At the r2SCAN+U level, V2FeO6 [P-1, no. 2] shows a largest atomic moment of 3.44 μB, a magnetisation of 0.00 T and a lead of parallel spins over the best other order of -4 meV per magnetic atom.
According to r2SCAN, Mn3Al4 [Immm] (remark: the magnetic order is undecided) has a largest atomic moment of 3.39 μB, a magnetisation of 0.00 T and a size of the spin polarisation at Fermi level of 0.00 %.
At the r2SCANh level, MnCa5O6 [C2/m, no. 12] shows a largest atomic moment of 4.35 μB, a magnetisation of 0.00 T and a lead of parallel spins over the best other order of -3 meV per magnetic atom.
At the r2SCAN+rVV10 level, Th3P4-type U3Sb4 shows a largest atomic moment of 2.43 μB, a magnetisation of 0.14 T, a size of the spin polarisation at Fermi level of 5 % and a lead of parallel spins over the best other order of -23 meV per magnetic atom. Experiment gives it an ordered moment of 1.72 μB (Th3P4 type, for U, U1-4 sites, net moment along [001]) and a saturation moment per atom of 0.686 μB (Th3P4 type).
According to r2SCAN, gadolinium bromotungstate [P-1, no. 2] (remark: the magnetic order is undecided) has a largest atomic moment of 6.87 μB, a magnetisation of 0.00 T and a lead of parallel spins over the best other order of 0.0 meV per magnetic atom.
At the r2SCAN+rVV10 level, ZrFeF6 [R-3, no. 148] shows a largest atomic moment of 3.44 μB, a magnetisation of 0.00 T and a lead of parallel spins over the best other order of -1 meV per magnetic atom.
At the r2SCAN level, W7VTa24 [Fmmm, no. 69] (remark: the magnetic order is undecided) shows a largest atomic moment of 1.31 μB, a magnetisation of 0.03 T, a size of the spin polarisation at Fermi level of 4 % and a lead of parallel spins over the best other order of 3 meV per magnetic atom.
At the r2SCAN level, Y3Se2 [R-3m] shows a largest atomic moment of 0.18 μB, a magnetisation of 0.07 T and a size of the spin polarisation at Fermi level of 41 %.
At the r2SCAN level, Cr2GaN [P63/mmc] shows a largest atomic moment of 2.20 μB, a magnetisation of 0.00 T, a size of the spin polarisation at Fermi level of 0.00 % and a lead of parallel spins over the best other order of -158 meV per magnetic atom. In the lab, it shows an ordered moment of 1.56 μB (for Cr, 6 K, neutron powder diffraction).
At the r2SCAN+rVV10 level, Sc7Ge2Te2 [Imm2] shows a largest atomic moment of 0.40 μB, a magnetisation of 0.00 T, a size of the spin polarisation at Fermi level of 0.00 % and a lead of parallel spins over the best other order of -8 meV per magnetic atom.
At the r2SCAN+U level, Mo5Fe5Sr9NaO30 [I-4, no. 82] shows a largest atomic moment of 3.92 μB, a magnetisation of 0.40 T, a size of the spin polarisation at Fermi level of 100 % and a lead of parallel spins over the best other order of -69 meV per magnetic atom.
According to r2SCAN, Ga8Co2Tc [Cmmm, no. 65] (remark: the magnetic order is undecided) has a largest atomic moment of 0.24 μB, a magnetisation of 0.04 T, a size of the spin polarisation at Fermi level of 13 % and a lead of parallel spins over the best other order of 1 meV per magnetic atom.
At the PBEsol level, CrBi11F36 [C2, no. 5] (remark: the magnetic order is undecided) shows a largest atomic moment of 2.24 μB, a magnetisation of 0.06 T and a lead of parallel spins over the best other order of 0.0 meV per magnetic atom.
According to r2SCAN+U, strontium nickel tungstate [I4/m, no. 87] has a largest atomic moment of 1.71 μB, a magnetisation of 0.00 T and a lead of parallel spins over the best other order of -13 meV per magnetic atom. Measurements on it find an ordered moment of 1.9 μB (for Ni, give or take 0.2, at 1.5 K, by neutron diffraction, on a powder).
At the r2SCANh level, Ag8ZnAl7O16 [P-3m1] shows a largest atomic moment of 0.09 μB and a magnetisation of 0.03 T.
At the r2SCAN level, τ-boride Ni21Hf2B6 (remark: the magnetic order is undecided) shows a largest atomic moment of 0.15 μB, a magnetisation of 0.02 T, a size of the spin polarisation at Fermi level of 7 % and a lead of parallel spins over the best other order of 1 meV per magnetic atom.
At the r2SCAN level, IrTiBa4O8 [Cmmm, no. 65] shows a largest atomic moment of 0.45 μB, a magnetisation of 0.00 T and a lead of parallel spins over the best other order of -1 meV per magnetic atom.
At the r2SCAN+U level, CaMnF5 [C2/c] shows a largest atomic moment of 3.25 μB, a magnetisation of 0.00 T and a lead of parallel spins over the best other order of -20 meV per magnetic atom.
According to r2SCAN, W18CrZn17N36 [C2/m, no. 12] (remark: the magnetic order is undecided) has a largest atomic moment of 3.05 μB, a magnetisation of 0.07 T and a lead of parallel spins over the best other order of 0.0 meV per magnetic atom.
According to r2SCAN, NbY11F36 [P1, no. 1] (remark: the magnetic order is undecided) has a largest atomic moment of 1.07 μB, a magnetisation of 0.04 T and a lead of parallel spins over the best other order of 0.0 meV per magnetic atom.
At the r2SCAN level, Ba2GdO4 [I4/mmm] shows a largest atomic moment of 6.64 μB, a magnetisation of 0.54 T, a size of the spin polarisation at Fermi level of 100 % and a lead of parallel spins over the best other order of 16 meV per magnetic atom.
According to r2SCAN, Sc16MnAl47 [I4/mmm] has a largest atomic moment of 3.82 μB, a magnetisation of 0.04 T, a size of the spin polarisation at Fermi level of 9 % and a lead of parallel spins over the best other order of 12 meV per magnetic atom.
At the r2SCAN level, Rh3FeO8 [Immm, no. 71] (remark: the magnetic order is undecided) shows a largest atomic moment of 1.48 μB, a magnetisation of 0.03 T, a size of the spin polarisation at Fermi level of 18 % and a lead of parallel spins over the best other order of 0.0 meV per magnetic atom.
According to r2SCAN, Al3Np [Pm-3m, no. 221] has a largest atomic moment of 3.54 μB, a magnetisation of 0.00 T, a size of the spin polarisation at Fermi level of 0.00 % and a lead of parallel spins over the best other order of -125 meV per magnetic atom. In the lab, it shows an ordered moment of 1.2 μB (AuCu3 type, for Np, neutron diffraction or Mössbauer).